Computed values

WC predicts that the Si_Al defect (4-fold site) in theta-aluminum(III) oxide (with 25% silicon) has a computed widest gap near the Fermi level of 2.143 eV and a computed gap between filled and empty levels of 0.000 eV. When undoped Al2O3 (θ, C2/m) is measured, the band gap is 7.4 eV.

GGA-PBEsol predicts that monoclinic SiGeN2O in #4 has a computed widest gap near the Fermi level of 3.800 eV and a computed gap between filled and empty levels of 3.800 eV.

GGA-PBEsol predicts that vanadium incorporated on the Mo sublattice (site 1 of 2) in tetragonal AgBiMo2O8 (silver bismuth molybdenum oxide) in #82 (1 out of 4) has a computed widest gap near the Fermi level of 2.159 eV and a computed gap between filled and empty levels of 0.000 eV.

HSE06@PBE gives the Na_Li^0 defect in trigonal NaLiTa2O4 (sodium lithium tantalum oxide) in #164 (32-atom simulation cell, -0.8% equibiaxial strain parallel to (0001)) a computed widest gap near the Fermi level of 2.507 eV and a computed gap between filled and empty levels of 2.507 eV.

rev-vdW-DF2 predicts that the Nb_W defect (next to 6 S) in hexagonal WSSe in #187 (1 out of 8) has a computed widest gap near the Fermi level of 0.779 eV and a computed gap between filled and empty levels of 0.000 eV. Measurements on WSSe (P3m1) find an optical gap of 1.84 eV (film, 1 layer, photoluminescence band centre).

HSE06@PBE predicts that an ultrathin sheet of Bi2Te3 (dibismuth tritelluride) has a computed widest gap near the Fermi level of 1.456 eV and a computed gap between filled and empty levels of 1.456 eV.

HSE gives a neutral P-on-Al antisite (next to 1 As and 3 P) in GaAl5AsP5 in Pmm2 (24-atom cell) a computed widest gap near the Fermi level of 0.861 eV, a computed gap between filled and empty levels of 0.139 eV and a largest spin moment on one atom of 0.000 μB.

HSE06@PBE predicts that a neutral Na-on-Li antisite in NaLiNb2O6 in R3 (40-atom cell) has a computed widest gap near the Fermi level of 5.964 eV and a computed gap between filled and empty levels of 5.964 eV.

GGA-PBE predicts that the C_N defect (next to 3 Ge) in rhombohedral Ge3Si3N8 in #146 (1 out of 16) has a computed widest gap near the Fermi level of 1.773 eV and a computed gap between filled and empty levels of 1.086 eV.

HSE06@PBE gives rhombohedral Zn2SnGeO6 in #146 a computed widest gap near the Fermi level of 2.867 eV and a computed gap between filled and empty levels of 2.867 eV.

DFT-LDA gives the S_N defect in H4NF Ih (1 out of 6) a computed widest gap near the Fermi level of 4.691 eV and a computed gap between filled and empty levels of 0.000 eV.

PBE+U predicts that orthorhombic HfTiO4 (hafnium titanate) in #18 has a computed widest gap near the Fermi level of 3.088 eV and a computed gap between filled and empty levels of 3.088 eV. In the lab, HfTiO4 (orthorhombic, Pbcn) shows an optical gap of 3.42 eV (film, as deposited, indirect allowed transition, XPS Hf:Ti 0.48:0.52, optical absorption).

HSE predicts that the Ga_Zn^0 defect in spinel zinc gallium oxide (28-atom supercell) has a computed widest gap near the Fermi level of 3.576 eV and a computed gap between filled and empty levels of 0.000 eV.

GGA-PBE predicts that a neutral Ge-on-Hf antisite (4-fold site) in Hf3Ge3N8 in Imm2 (28-atom cell) has a computed widest gap near the Fermi level of 0.403 eV and a computed gap between filled and empty levels of 0.403 eV.

HSE06@PBE predicts that the Va_Sn^0 defect in a sheet of BaSnF4 (barium tin tetrafluoride) (24-atom supercell) (remark: doubtful) has a computed widest gap near the Fermi level of 2.459 eV.

HSEsol predicts that a neutral Sn-on-Ge antisite in SnSiGe2 in P-4m2 (32-atom cell) has a computed widest gap near the Fermi level of 0.462 eV and a computed gap between filled and empty levels of 0.462 eV.